crystal & symmetry & case & theory & remark & result & measured \\
\hline
SnTe3 & No. 123 & - & r²SCAN & - & volume 32.3 Å³/atom & - \\
Zr6Ga2FeN3 & No. 12 & - & HSE & - & calculated band gap 0.00 eV & - \\
Na2CdPbS2Se2 & Fmm2 & - & HSE & - & formation energy -0.71 eV/atom & - \\
PdAuIn4 & No. 123 & - & HSE & - & density of states within about 0.2 eV of the Fermi level 0.289 states/eV per atom & - \\
PdAu2Sn4 & No. 166 & +2% [0001] uniaxial strain & r2SCAN+SOC & - & volume 23.0 Å³/atom & - \\
NaCuHgSnSe4 & I-4 & +1.2% biaxial strain in the (110) plane & r²SCAN & - & volume 27.8 Å³/atom & - \\
IrPtAl2 & No. 225 & - & r²SCAN & - & volume 14.0 Å³/atom & - \\
rhombohedral MoS2 & - & +2% uniaxial deformation along [1-100], cell otherwise fixed & r2SCAN+D3(BJ) & without LO-TO splitting & highest zone-center phonon 466 cm-1 & unstrained MoS2 (P63/mmc): highest zone-centre phonon = 470 cm⁻¹ (300 K, infrared reflectivity) \\